Calculated properties

Crystal, Symmetry, System, observed, Method, Remark, Result
trigonal ordered Ga0.5Al0.5N, P3m1, -, -, DFT (r2SCAN), -, relative energy E_rel (reference: Pmc21 structure) 5.71 meV per atom
rhombohedral NaCuNb2O6, R3, -, -, DFT (LDA), -, formation enthalpy -2.6 eV atom⁻¹
orthorhombic TiTaSi4, F222, -3% biaxial strain parallel to (001), -, DFT (PBE), -, V/N 14 Å3/atom
α-cesium lead bromide, -, applied [110]–[001] shear of +4.5%, -, CHGNet 0.3.0+D3(BJ) (machine-learned potential), -, min. optical phonon freq. at Γ (imag. as negative) -28.16 cm⁻¹
indium nitride, -, -, volume = 15.39 Å³/atom (diffraction), AM05, -, V/N 16 Å3/atom
orthorhombic Sr2HfTiO6, Pmm2, -, -, rSCAN, doubtful: it includes the strain energy of another functional's geometry, formation enthalpy -3.6 eV atom⁻¹
trigonal Ti3V3Al2C4, P3m1, -, -, PET-OMAD-S (machine-learned potential), -, bulk elastic modulus 171 GPa
hexagonal ordered Ta0.5Nb0.5N, P-6, applied [11-20]–[1-100] shear of +2.25%, -, DFT (PBE), -, mean density of states in a window of roughly ±0.4 eV centred on E_F 0.127 states/eV per atom
monoclinic Ge2HfN4, Cc, -, -, B3LYP, -, calculated electronic band gap 3.0 eV
gallium antimonide, -, "(111) biaxial strain, ε_∥ = -4.5%, ε_⊥ = 0", -, DFT (PBE), -, "ΔE vs. the undeformed cell 49.83 meV per atom; average in-plane normal stress (+ tensile, − compressive) -6.451 GPa"
cubic ordered IrIn1.25Ga0.75, P-43m, -, -, MACE-MPA-0 (machine-learned potential), -, aggregate compressional wave velocity V_P 3.275 km s⁻¹; v_t (polycrystal) 0.967 km s⁻¹; θ_D^el 120.1 K
tetragonal FeCoNi, I4mm, -, -, DFT (PBEsol), -, formation enthalpy 0.0 eV atom⁻¹